First-principles data

According to r2SCAN+rVV10, ScSbO$_4$ (Pnc2) has a computed smallest direct gap of 3.33 eV.
According to r2SCAN+rVV10, the cadmium indium tin phosphide CdIn$_2$SnP$_4$ (I$\bar{4}$) has a computed smallest direct gap of 0.79 eV.
According to HSE06 hybrid DFT, K$_2$Li$_4$SrGe$_{24}$P$_{24}$ (P4/m) has a computed smallest direct gap of 1.92 eV.
At the r2SCAN+U level, the manganese vanadium oxide MnV$_2$O$_7$ (C2/c) shows a computed smallest direct gap of 1.28 eV.
According to HSE06 hybrid DFT, Li$_3$CuHgZnSnSiS$_8$ (P1) has a computed smallest direct gap of 2.14 eV and a computed E$_g$^SOC of 2.14 eV.
According to HSE06 hybrid DFT, CsCuSnO3 (Cmcm) has a computed smallest direct gap of 2.24 eV and a computed E$_g$^SOC of 1.82 eV.
According to HSE06 hybrid DFT, ε-gallium(II) selenide has a computed smallest direct gap of 1.85 eV and a computed E$_g$^SOC of 1.83 eV. In experiments on GaSe (P-6m2), the smallest direct gap is 2.02 eV (2H epsilon layered hexagonal, 300 K, optical absorption) and the band gap is 2.1 eV (layered bulk, photoluminescence).
According to HSE06 hybrid DFT, the strontium lead copper sulfide Sr$_3$Pb$_4$Cu$_2$S$_8$ (P$\bar{1}$) has a computed smallest direct gap of 1.78 eV.
At the HSE06 hybrid DFT level, beta-bismuth fluoride shows a computed smallest direct gap of 6.29 eV.
At the HSE06+D3 level, Al$_2$S$_3$ (aluminium sulphide) (R3m) shows a computed smallest direct gap of 3.33 eV. In the lab, Al2S3 (α, P61) shows a band gap of 4.1 eV (300 K).
According to r2SCANh, Rb$_2$CoTe$_3$O$_{12}$ (R$\bar{3}$m) has a computed smallest direct gap of 1.99 eV, a volumetric mass density of 5.45 g cm⁻³ and a signed distance to the hull of all other phases (positive above) of -21 meV/atom.
According to HSE06 hybrid DFT, the indium gallium arsenide InGaAs$_2$ (P$\bar{4}$2c) has a computed smallest direct gap of 0.78 eV and a computed E$_g$^SOC of 0.67 eV. Measurements on Ga0.5In0.5As (alloy, F-43m) find a band gap of 0.72 eV (polycrystal, 300 K, direct, n = 5e16 to 2.5e18 cm-3, photoconductivity).
At the HSE06 hybrid DFT level, the magnesium zinc beryllium telluride Mg$_2$ZnBeTe$_4$ (Pmn2$_1$) shows a computed smallest direct gap of 2.85 eV.
At the HSEsol level, monoclinic lanthanum orthotantalate shows a computed smallest direct gap of 5.18 eV, a computed E$_g$^SOC of 5.02 eV, a volumetric mass density of 7.99 g cm⁻³ and a signed distance to the hull of all other phases (positive above) of -55 meV/atom.
According to HSE06 hybrid DFT, GaAs$_3$O$_6$ (P$\bar{6}$2c) has a computed smallest direct gap of 4.63 eV, a volumetric mass density of 3.15 g cm⁻³ and a signed distance to the hull of all other phases (positive above) of 50 meV/atom.
At the HSE06 hybrid DFT level, the lutetium indium fluoride LuInF$_6$ (P2$_1$/m) shows a computed smallest direct gap of 7.03 eV.
According to HSE06 hybrid DFT, MgGe$_2$Si$_6$Se$_2$ (P$\bar{3}$m1) has a computed smallest direct gap of 1.62 eV.
According to HSE06 hybrid DFT, the indium gallium oxide In$_3$GaO$_6$ (R$\bar{3}$) has a computed smallest direct gap of 3.12 eV, a computed E$_g$^SOC of 3.03 eV, a volumetric mass density of 6.97 g cm⁻³ and a signed distance to the hull of all other phases (positive above) of 26 meV/atom.
According to HSE06 hybrid DFT, MnW6O12 (R-3) has a computed smallest direct gap of 2.15 eV.
According to HSE06 hybrid DFT, the strontium iridium oxide Sr$_3$IrO$_6$ (P2$_1$/c) has a computed smallest direct gap of 2.08 eV.
At the HSE06 hybrid DFT level, Ca(BF$_4$)$_2$ (calcium tetrafluoroborate) (I$\bar{4}$m2) shows a computed smallest direct gap of 11.02 eV.
According to HSE06 hybrid DFT, CsYSeS (P21/m) has a computed smallest direct gap of 2.81 eV and a computed E$_g$^SOC of 2.74 eV.
According to HSE06 hybrid DFT, Ag4Bi2O5 (Pnna) has a computed smallest direct gap of 3.01 eV, a computed E$_g$^SOC of 2.86 eV, a volumetric mass density of 8.03 g cm⁻³ and a signed distance to the hull of all other phases (positive above) of 10 meV/atom.
According to r2SCAN meta-GGA, NbO(AsO$_4$) (Pnma) has a computed smallest direct gap of 3.97 eV.